Computed values

- Lu3O4Cl in R-3m, no. 166: HSE06 volume 15.2 Å³/atom
- NaAg2PS4 in I-42m, no. 121: HSE06 computed least direct gap 3.19 eV
- PbFe2F6 in C2/c, no. 15: r²SCAN+U computed least direct gap 2.88 eV
- magnesium heptaboride (MgB7) in Imma, no. 74: diffusion Monte Carlo on cohesion (with LDA's fixed nodes, against r²SCAN+rVV10) correction by diffusion Monte Carlo to the cohesive energy -0.29 eV per atom
- Cu2IO6 in P42/mnm: r2SCAN largest atomic moment 0.84 μB, magnetisation 0.00 T, size of the spin polarisation at Fermi level 0.0 %, lead of parallel spins over the best other order -14 meV per magnetic atom
- Sr2CuWO6 in I4/m: HSE06 volume 12.4 Å³/atom; vs experimental value: volume = 12.32 Å³/atom (diffraction)
- SrLuAgTe3 in Cmcm, no. 63: r2SCAN volume 30.5 Å³/atom
- RbYSe2 in P63/mmc: r²SCAN+rVV10 density 4.57 g/cm³, energy above competing phases -171 meV/atom, cohesive energy 4.68 eV/atom
- K2MoTeF5 in P-1, no. 2: r²SCAN+U largest atomic moment 1.06 μB, magnetisation 0.00 T, lead of parallel spins over the best other order -4 meV per magnetic atom
- CoPtO4 in P2/m, no. 10, double counting: fixed, kelvin: 600: PBEsol+DMFT at 600 K with a fixed double counting, paramagnetic paramagnet's gap by DMFT 0.0 eV, mass enhancement by DMFT 1.5, electronic heat capacity coefficient γ by DMFT, per formula unit 17.1 mJ/(mol K²), paramagnet's largest lasting local moment along one axis by DMFT 0.5 μB, largest instantaneous local moment along one axis by DMFT 1.38 μB
- KAuO in I4/mmm, no. 139: r2SCAN net moment 0.00 μB/atom
- TaMnFeBe in F-43m, no. 216: r2SCAN largest atomic moment 3.19 μB, magnetisation 0.88 T, size of the spin polarisation at Fermi level 13 %, lead of parallel spins over the best other order 57.5 meV per magnetic atom
- NiMnCr2O6 in R3: r2SCAN density 5.47 g/cm³, energy above competing phases 14 meV/atom, cohesive energy 5.27 eV/atom
- SrAlPbH in P-3m1, no. 164: r²SCANh computed band gap 0.79 eV
- Cs3NaTe in Cmc21, no. 36: PBE density 2.68 g/cm³, energy above competing phases 87 meV/atom, cohesive energy 1.67 eV/atom
- cesium tungstate (Cs2WO4) in Pnma, no. 62, NSP calculation: r²SCAN+U computed band gap 5.47 eV
- Fr2MnFeCl6 in P-3m1, no. 164: r²SCAN+U+rVV10 energy of formation -1.83 eV/atom
- Ba3BeSe4 in I-43m, no. 217: HSE06 computed least direct gap 2.81 eV
- NaPdF5 in C2/c, no. 15: r2SCAN computed band gap 0.56 eV
- TlLuZr3S8 in R-3m, no. 166: r²SCAN+rVV10 bulk modulus 27 GPa
- KNa5O3 in P3m1: HSE06 net moment 0.00 μB/atom
- zinc-blende ZnS in F-43m, no. 216: G₀W₀@r²SCAN computed excess of the least direct gap over the band gap by G0W0, before the exciton 0.00 eV
- SrCu2S2 in P-3m1: HSE06 computed least direct gap 2.17 eV, density 4.90 g/cm³, energy above competing phases 13 meV/atom
- KFe2As2 in I4/mmm, no. 139: PBE largest atomic moment 2.08 μB, magnetisation 0.00 T, size of the spin polarisation at Fermi level 0.0 %, lead of parallel spins over the best other order -37 meV per magnetic atom
- Sc2Hf5O13 in P1, no. 1: r2SCAN bulk modulus 219 GPa
- Co2VO5 in C2/c, no. 15: r²SCAN+U energy above competing phases 66 meV/atom
- lithium sulfide (Li2S) in P-62m, no. 189: r²SCAN+rVV10 density 1.80 g/cm³, energy above competing phases 68 meV/atom, cohesive energy 3.55 eV/atom; vs experimental value: Li2S (Fm-3m): density = 1.66 g/cm³ (given as specific gravity), cohesive energy = 3.59 eV per atom (heats of formation)
- sodium silanide (NaSiH3) in Cm, no. 8: HSE06 computed least direct gap 3.72 eV
- ZnInSnN3 in Cc: HSE06 computed least direct gap 1.04 eV
- tantala (Ta2O5) in Pmmn, no. 59: r2SCAN net moment 0.00 μB/atom
- lithium gallate (LiGaO2) in P41212, no. 92: PBEsol volume 11.2 Å³/atom; vs experimental value: LiGaO2 (Pna21): volume = 10.75 Å³/atom (diffraction)
- RbLu2F7 in C2/c: r2SCAN energy of formation -4.10 eV/atom